Computed values

Formula & Symmetry & System & Method & V/N [Å^3/atom] & experimental value \\
\hline
InCu7O4 & C2/m & +0.75% biaxial strain in the (001) plane & MACE-MPA-0 (machine-learned potential) & 14.5 & - \\
Hf1 O8 Zr3 & Pmm2 & +3% isotropic strain within the (010) plane & PET-OMat-S (machine-learned potential) & 11.9 & - \\
HfRh3 & Pm-3m & at 4 GPa & SCAN & 14.4 & HfRh3 (Pm-3m) at ambient pressure: volume = 14.96 Å³/atom (diffraction) \\
As4 Pd3 Pt1 Sr2 & Cm & +2.4% isotropic strain within the (001) plane & PET-MAD-S 1.6 (machine-learned potential) & 20.7 & - \\
Hf1 O6 Sn2 Zr1 & P4mm & - & SevenNet-0 (machine-learned potential) & 14.8 & - \\
Rh1 Y2 Zn1 & P4/mmm & +3% isotropic strain within the (001) plane & GGA-PBE & 22.2 & - \\
Fe1 Mn1 Ni6 & P4/mmm & - & GGA-PBEsol & 10.8 & - \\
F6 Nb1 Zr1 & Fm$\bar{3}$m & - & GGA-PBE & 18.3 & - \\
S1 Sb1 Se1 & C2/m & - & SevenNet-l3i5+D3(BJ) (machine-learned potential) & 24.2 & - \\
anatase-type zirconia & - & - & revPBE & 14.7 & ZrO2 (P21/c): volume = 11.74 Å³/atom (diffraction) \\
calcite-type InBO3 & R-3c & - & CHGNet 0.3.0 (machine-learned potential) & 10.9 & volume = 10.36 Å³/atom (296 K, diffraction) \\
Br2 Cs1 F1 Pb1 & P4/mmm & - & GGA-PBE & 36.0 & - \\
Ag1 S3 Se1 Te1 Y3 & P$\bar{6}$ & - & GGA-PBEsol & 36.1 & - \\
TiRuV4W2O20 & Pm & -1.2% uniaxial strain along [001] & GGA-PBE & 15.8 & - \\
alpha-germanium telluride & R3m & at a pressure of 4.5 GPa & SCAN & 24.5 & GeTe (Fm-3m) at ambient pressure: volume = 27.27 Å³/atom (diffraction) \\
fluorite-type Al$_{2}$Cu & - & - & GGA-PBEsol & 15.7 & Al2Cu (I4/mcm): volume = 14.96 Å³/atom (diffraction) \\
Ga3PAs2 & Imm2 & - & GGA-PBE & 23.0 & - \\
Sn2GeSi5 & Cm & -2% uniaxial strain along [100] & MACE-MPA-0 (machine-learned potential) & 23.9 & - \\
Ag2 Au1 In1 & P3m1 & -2.4% isotropic strain within the (11$\bar{2}$0) plane & PET-OMat-S (machine-learned potential) & 19.8 & - \\
Br1 Cl1 Cs1 I1 Sn1 & P4/mmm & - & GGA-PBE & 42.5 & - \\
Bi1 O6 Pb2 Ta1 & Pmm2 & - & GGA-PBE & 17.7 & - \\
Ba1 Fe1 O3 Pb1 & Imm2 & at a pressure of 2.5 GPa & PET-OMat-S (machine-learned potential) & 16.8 & - \\
C1 S1 Ta2 & R$\bar{3}$m & -1.2% isotropic strain within the (10$\bar{1}$0) plane & GGA-PBEsol & 13.3 & - \\
AlB3N2As2 & P3m1 & - & GFN1-xTB (tight binding) & 12.3 & - \\
InGa3Te4 & P3m1 & - & PET-OMat-S+D3(BJ) (machine-learned potential) & 31.1 & - \\
zinc-blende ZnS & - & - & GGA-PBEsol & 19.3 & volume = 19.09 Å³/atom (diffraction) \\
rhombohedral barium titanate & - & - & CHGNet 0.3.0+D3(BJ) (machine-learned potential) & 13.1 & volume = 12.84 Å³/atom (diffraction) \\
Ir2 O8 Ru1 W1 & Cmmm & - & GGA-PBE & 11.1 & - \\
orthorhombic lithium thioindate & - & - & GGA-PBE & 23.4 & volume = 22.43 Å³/atom (diffraction) \\
Co15 Eu2 Ga2 & R$\bar{3}$m & - & PBE+U & 13.4 & - \\
AgSbSeTe & P3m1 & - & GGA-PBE & 26.9 & - \\
hafnium disulfide (HfS$_{2}$) & P6$_{3}$/mmc & - & r2SCAN+rVV10 & 22.2 & - \\